orthorhombic perovskite NaFeF3 was studied in r²SCAN+rVV10, where its largest atomic magnetic moment equals 3.38 Bohr magnetons, its μ_0M equals 0.00 T and its FM stabilisation energy against the most favourable competing order equals -41 meV per magnetic atom. In experiments on it, the ordered moment is 4.25 μB (for Fe, at 2 K, by neutron diffraction, on a powder).

BaFe4InO7 (Imm2, no. 44) was studied in r²SCAN+U, where its largest atomic magnetic moment equals 3.53 Bohr magnetons, its μ_0M equals 0.00 T and its FM stabilisation energy against the most favourable competing order equals -51 meV per magnetic atom.

Within r²SCAN+U, CaMnF4 (I4/mcm, no. 140) is found to have a largest atomic magnetic moment of 4.28 Bohr magnetons, a μ_0M of 0.00 T and a FM stabilisation energy against the most favourable competing order of -3 meV per magnetic atom.

NaCeS2 (R-3m) was studied in DFT (PBE), where its largest atomic magnetic moment equals 0.95 Bohr magnetons, its μ_0M equals 0.12 T and its FM stabilisation energy against the most favourable competing order equals 0.0 meV per magnetic atom.

Within r²SCAN+U, Mn2ScMoO6 (R3, no. 146) is found to have a largest atomic magnetic moment of 4.14 Bohr magnetons, a μ_0M of 0.10 T and a FM stabilisation energy against the most favourable competing order of -13.5 meV per magnetic atom.

Within r²SCAN+U, β-V2O(PO4) (I41/amd, no. 141) is found to have a largest atomic magnetic moment of 1.92 Bohr magnetons, a μ_0M of 0.65 T, a magnitude of the spin polarization at the Fermi level of 100 % and a FM stabilisation energy against the most favourable competing order of 13 meV per magnetic atom. In experiments on V2O(PO4) (C2/c), the ordered moment is 1.2 μB (single crystal, for V, 4 K, single-crystal neutron diffraction). In experiments on VP0.5O2.5 (alloy, C2/c), the saturation moment per atom is 0.0675 μB (2 K, magnetisation).

CePt4B (P6/mmm, no. 191) was studied in DFT (PBE), where its largest atomic magnetic moment equals 0.65 Bohr magnetons, its μ_0M equals 0.01 T, its magnitude of the spin polarization at the Fermi level equals 0.0 % and its FM stabilisation energy against the most favourable competing order equals -1 meV per magnetic atom.

LiMn2Cl4 (P-3m1, no. 164) was studied in r²SCAN+U+rVV10, where its largest atomic magnetic moment equals 4.51 Bohr magnetons, its μ_0M equals 0.00 T and its FM stabilisation energy against the most favourable competing order equals -158 meV per magnetic atom.